Q: What does r²SCAN give for ordered Ge₁.₅Si₀.₅C (#156) (under 8 GPa)?
A: The lattice constant a is 3.531 Å, the lattice constant c is 8.589 Å, the density is 4.835 g/cm³, the mean distance to the nearest neighbour is 2.037 Å, the shortest distance from Si to its first shell of neighbours is 2.259 Å and the longest distance from Si to its first shell of neighbours is 2.295 Å.

Q: What does PET-OMat-S (machine-learned potential) give for Mg3ZnO4 (P4/mmm) (at 20 GPa)?
A: The volume is 8.8 Å³ per atom.

Q: What does r²SCAN give for InPO₄ (#62) (+2.4% uniaxial strain parallel to [010])?
A: The energy relative to the unstrained cell is 2.693 meV/atom and the uniaxial stress, positive in tension is 3.245 GPa.

Q: What does rigid-ion Morse (force field) give for orthorhombic TiBaO₃ ((001) plane strained biaxially by -0.5%) (remark: doubtful)?
A: The energy relative to the unstrained cell is 0.698 meV/atom and the mean in-plane stress, positive in tension is -1.756 GPa.

Task: estimate the LAK result for ordered CoGe₀.₆₂₅Si₀.₃₇₅ (#146) (under 3 GPa).
Answer: volume 11.6 Å³ per atom

Q: What does GGA-PBEsol give for InSb (-1.6% uniaxial strain parallel to [111])?
A: The volume is 34.4 Å³ per atom.
In experiments on unstrained InSb (F-43m), the volume is 34.12 Å³/atom (diffraction).

Task: estimate the LDA result for 1T-HfS2 (P-3m1).
Answer: volume 20.7 Å³ per atom

Q: What does PET-OMat-S (machine-learned potential) give for ordered Si₀.₅Ge₂.₅P₄ (#6)?
A: The lowest optical phonon at the zone centre (negative if imaginary) is -135.3 cm⁻¹.

Task: estimate the rSCAN result for delta-WN.
Answer: density of states within about 0.2 eV of the Fermi level 0.506 states/eV per atom and mean Fermi velocity 7.147 10⁵ m/s

Q: What does SevenNet-0 (machine-learned potential) give for Ta₄CN (#157)?
A: The bulk modulus is 278 GPa.

Task: estimate the WC result for awaruite (Ni₃Fe) (+1.5% uniaxial strain parallel to [001]) (remark: doubtful: it includes the strain energy of another functional's geometry).
Answer: energy relative to the unstrained cell 1.190 meV/atom

Task: estimate the PBE+rVV10L result for LuNaSSe (I41md).
Answer: mean electron effective mass 0.37 electron masses

Q: What does GGA-PBEsol give for CaSrHfTiO6 (Pmm2)?
A: The volume is 12.9 Å³ per atom.

Q: What does GGA-PBEsol give for AlGaLa₂O₆ (#127)?
A: The hole mass (harmonic mean over directions) is 1.450 m_e and the energy relative to the I4/m order is 1.641 meV/atom.

Q: What does r²SCAN give for AgMn3NbO6 (R-3c)?
A: The net magnetic moment is 0.00 μB per atom.

Q: What does GGA-PBE give for MgZn5O6 (Cm) (+2.4% uniaxial strain along [100])?
A: The calculated band gap is 1.05 eV.